| Compound | Space group | System | Theory | Remark | Result | measured |
|---|---|---|---|---|---|---|
| ordered Sn₀.₂₅Ge₁.₇₅Pb | Cm | - | MACE-MPA-0 (machine-learned potential) | - | enthalpy of formation 0.2 eV atom⁻¹ | - |
| indium(II) selenide | - | freestanding sheet | HSE06@PBE | - | conduction band minimum below the vacuum level 3.4 eV | - |
| EuPr₂Se₄ | I4̄2d | - | PBE+U | - | average volume per atom 27 A^3/atom | - |
| trigonal Se | P3221 | -2.25% uniaxial strain along [11-20], other dimensions held | r²SCAN+rVV10 | without LO-TO splitting | highest-frequency Γ mode without LO–TO splitting 227 cm^-1 | unstrained Se (chain-structured selenium, P3121): highest zone-centre phonon 236 cm⁻¹ (powder, Raman spectroscopy) |
| beta-bismuth(I) iodide | - | +0.5% biaxial strain parallel to (100) | r²SCAN+D3(BJ) | - | maximum distance from I to its first-shell neighbors 3.127 Å | - |
| TaWMo | I4mm | - | PET-OMat-S (machine-learned potential) | - | enthalpy of formation -0.1 eV atom⁻¹ | - |
| magnesium methanide | Fm3̄m | uniaxially strained by -1.2% along [001] | GGA-PBEsol | doubtful | CBM effective mass 0.26 m_e | - |
| Heusler TiFe₂Sn | Fm3̄m | - | GGA-PBE | - | average volume per atom 14 A^3/atom | volume 13.96 Å³/atom (diffraction) |
| gallium(III) phosphate | I4̄ | - | PET-OMAD-S (machine-learned potential) | - | G_H 22.15 GPa; aggregate Young's modulus Y (VRH) 51.08 GPa; stiffness matrix element C11 56.41 GPa; stiffness matrix element C12 -9.08 GPa; stiffness matrix element C13 20.41 GPa; stiffness matrix element C33 55.04 GPa | - |
| manganese tungsten oxide | Cmmm | nonmagnetic calculation | GGA-PBEsol | - | electronic DOS in a window of about ±0.4 eV centered on the Fermi energy 0.784 states/eV per atom; E − E_FM (FM-initialized reference) 596.8 meV per Mn atom | - |
| Fe₂Co₂PtNi | P4mm | +3.6% biaxial strain parallel to (001) | SCAN | - | magnetic moment 1.8 μB/atom | - |
| MoZrTaS₆ | - | freestanding sheet, in the unit cell of MoZrTaSe₆ | GGA-PBE | - | electronic DOS in a window of about ±0.2 eV centered on the Fermi energy 0.442 states/eV per atom; highest spin magnetic moment among all atomic sites 1.670 μB | - |
| LiTaO3 | Cmcm | - | r²SCAN+rVV10 | doubtful: it includes the strain energy of another functional's geometry | enthalpy of formation -2.8 eV atom⁻¹ | LiTaO3 (hexagonal, R3c): formation enthalpy -1419.2 kJ/mol, or -2.9418 eV/atom (298 K) |
| alpha-LiAlO2 | R-3m | - | GGA-PBE | without LO-TO splitting | highest-frequency Γ mode without LO–TO splitting 703 cm^-1 | - |
| SnGeO2 | - | sheet, +2.4% uniaxial strain along a shortest lattice vector, other dimensions held | HSEsol | - | IP 6.1 eV | - |
| zinc silicon nitride | P3m1 | +1.5% equibiaxial strain in (0001), other strain components zero | HSE06@PBE | - | calculated energy band gap 2.1 eV | - |
| NiZnSn₈ | C222 | -0.75% biaxial strain parallel to (100) | GGA-PBE | - | E_strained − E_unstrained 0.767 meV/atom; avg. in-plane stress (+ = tension) -0.548 GPa | - |
| molybdenum monophosphide | P6₃/mmc | +2% biaxial strain parallel to (0001) | rev-vdW-DF2 | - | average volume per atom 15 A^3/atom | unstrained MoP (P-6m2): volume 14.35 Å³/atom (diffraction) |
| SiGe₅ | P2₁ | - | GGA-PBEsol | - | Si-site bond length averaged over the 4 nearest neighbours 2.434 Å | - |
| GeSn₂SSe₂ | P3m1 | - | r²SCAN+rVV10 | - | stiffness matrix element C33 36.36 GPa; stiffness matrix element C44 30.53 GPa; Poisson's ratio (Hill) 0.253; longitudinal wave speed c_L in a polycrystal 3.503 km/s; transverse sound velocity v_t of the polycrystalline aggregate 2.014 km/s; elastic Debye temperature θ_D 227.9 K | - |
| SiGeAs₂O | P2₁ | - | rSCAN | - | hole effective mass (harmonic mean over directions) 0.618 m_e | - |
| TiV4Si3 | I4/mcm | - | GGA-PBE | doubtful: the average over energy may be far from the value at the Fermi level itself, and can even change the other way | electronic DOS in a window of about ±0.4 eV centered on the Fermi energy 0.854 states/eV per atom | - |
| K₃TaNb₂O₉ | Amm2 | +1.5% biaxial strain parallel to (100) | r²SCAN | - | E_strained − E_unstrained 3.432 meV/atom; avg. in-plane stress (+ = tension) 2.914 GPa | - |
| MnCoNi6 | P4/mmm | +3% uniaxial strain along [001] | GGA-PBE | - | cell parameter a 3.509 Å; unit cell dimension c 7.326 Å; mass density 8.579 g/cc; mean nearest-neighbour (NN) spacing 2.481 Å; shortest bond length from Ni to its first coordination sphere 2.481 Å; maximum distance from Ni to its first-shell neighbors 2.568 Å | - |
| low quartz (silicon(IV) oxide) | - | -1.2% biaxial strain parallel to (0001) | GGA-PBEsol | without LO-TO splitting | highest-frequency Γ mode without LO–TO splitting 1137 cm^-1 | unstrained SiO2 (P3221): highest zone-centre phonon 1157 cm⁻¹ (1.5 K, infrared reflectivity fit) |
| bcc strontium | - | +0.8% biaxial strain parallel to (001) | r²SCAN | - | electronic DOS in a window of about ±0.2 eV centered on the Fermi energy 1.208 states/eV per atom | - |
| Mg₃Ag₁₃ | P4mm | -3% equibiaxial strain in (001), other strain components zero | GGA-PBEsol | doubtful | E_strained − E_unstrained 23.07 meV/atom | - |
| Sn₂CGe | Cm | - | PET-OMat-S (machine-learned potential) | - | minimum optical phonon frequency ω_min at the Γ point (imaginary modes negative) 37.13 cm^-1 | - |
| hexagonal lithium iodide | - | - | MACE-MPA-0+D3(BJ) (machine-learned potential) | without LO-TO splitting | highest-frequency Γ mode without LO–TO splitting 315 cm^-1 | LiI (Fm-3m): highest zone-centre phonon 144 cm⁻¹ (film, far-infrared transmission) |
| Ta2CrN3 | P-62m | - | GGA-PBEsol | - | magnetic moment 0.2 μB/atom | - |
| TaPdGe | P4/nmm | - | PET-OMAD-S (machine-learned potential) | - | minimum optical phonon frequency ω_min at the Γ point (imaginary modes negative) 76.24 cm^-1 | - |
| Ca₂ZrVO₆ | P1̄ | - | PBE+U | - | highest spin magnetic moment among all atomic sites 0.990 μB | - |